DFT results

Task: estimate the HSE result for Ag₂Ga₂S₃Te (space group C2) ((001) plane strained biaxially by -1.5%).
Answer: unit cell dimension a 12.00 Å, lattice constant b 5.748 Å, unit-cell edge length c 6.132 Å, volumetric mass density 5.122 g/cc, average nearest-neighbor distance ⟨dNN⟩ 2.395 Å and shortest Te–X distance (X in the first shell) 2.591 Å

Task: estimate the r²SCAN result for AgSbS (space group C2/m) (at a pressure of 1.5 GPa) (remark: doubtful: the gap is so narrow that the bands may be crossed or inverted).
Answer: calculated band gap Eg 0.12 eV

Task: estimate the HSE result for RbCrSe₂ (space group I4̄m2).
Answer: calculated band gap Eg 0.00 eV

Q: What does r²SCAN give for Ti₆Si₂P (space group P6̄2m) (cell parameters taken from Ti₆Ga₂P)?
A: The phonon contribution to the basal-plane electrical resistivity at 300 K is 75.76 micro-ohm cm, the c-axis resistivity due to electron-phonon scattering at 300 K is 16.24 micro-ohm cm, the total EPC strength λ is 0.182 and the mean free path of electrons at 300 K is 8.581 nm.

Q: What does r²SCAN give for Mg₇Zn (space group Fm3̄m)?
A: The enthalpy of formation is 0.02 eV per atom.

Task: estimate the MS-B86bl result for SnAg4In3 (space group P-6m2) (remark: doubtful).
Answer: density of electronic states g(E) within roughly 0.2 eV on either side of the Fermi level 0.438 states/eV per atom

Q: What does LDA (VWN) give for Hf2Cr3Mn (space group R-3m) (+3.6% uniaxial strain along [11-20], other dimensions held)?
A: The density of electronic states g(E) within roughly 0.2 eV on either side of the Fermi level is 0.742 states/eV per atom.

Q: What does WC+SOC give for Sc2SbSe (space group P4/mmm)?
A: The density of electronic states g(E) within roughly 0.2 eV on either side of the Fermi level is 0.485 states/eV per atom and the Fermi-surface average of vF is 5.232 10⁵ m/s.

Q: What does rev-vdW-DF2 give for beta-gallium(II) sulfide (P63/mmc symmetry prior to optimization)?
A: The minimum optical phonon frequency ω_min at the Γ point (imaginary modes negative) is 24.07 cm-1, the Tr(κL)/3 at 300 K is 20.61 W m⁻¹ K⁻¹, the basal-plane (⊥ c) lattice thermal conductivity at T = 300 K is 30.00 W m⁻¹ K⁻¹ and the mean κ_lat of the monoisotopic crystal at T = 300 K is 21.95 W m⁻¹ K⁻¹.
As measured, it has a thermal conductivity of 10 W/(m K) (single crystal, in the basal plane, 295 K, steady-state heat flow).

Task: estimate the r²SCAN result for SrTa2Si2C (space group P4/mmm).
Answer: volumetric mass density 8.034 g/cc, average nearest-neighbor distance ⟨dNN⟩ 2.380 Å, unit cell dimension a 4.278 Å, unit-cell edge length c 5.846 Å and ⟨d⟩ from the Ta site to its 2 NNs 2.139 Å

Task: estimate the GGA-PBEsol result for HfAgSn₂ (space group P4/mmm) (remark: without LO-TO splitting).
Answer: maximum zone-center phonon frequency (no LO-TO splitting) 165 cm-1

Q: What does GGA-PBEsol give for Ga₄As₃Bi (space group P4̄3m)?
A: The polycrystalline shear modulus in the Voigt-Reuss-Hill approximation is 34.90 GPa, the VRH-averaged elastic modulus E is 87.73 GPa, the C11 is 93.23 GPa, the C12 is 43.63 GPa, the C44 is 43.87 GPa and the Poisson's ratio (Voigt–Reuss–Hill average) is 0.257.

Task: estimate the DFT-LDA result for In₂PAs (space group I4̄2d).
Answer: volume 25.8 Å^3/atom

Q: What does DFT-LDA give for Ba₃Sr₃S₂Se₄ (space group C2)?
A: The calculated band gap Eg is 1.77 eV.

Task: estimate the MS2 result for Li₂PbGeTeS₂Se (space group Cm) (remark: doubtful: it includes the strain energy of another functional's geometry).
Answer: ΔE_mix vs. Cm Li₂PbGeS₃Se and Cm Li₂PbGeTe₃Se 16.93 meV atom⁻¹

Q: What does DFT-LDA give for Rb2AgTeH (space group P4/mmm)?
A: The density of electronic states g(E) within roughly 0.4 eV on either side of the Fermi level is 0.183 states/eV per atom.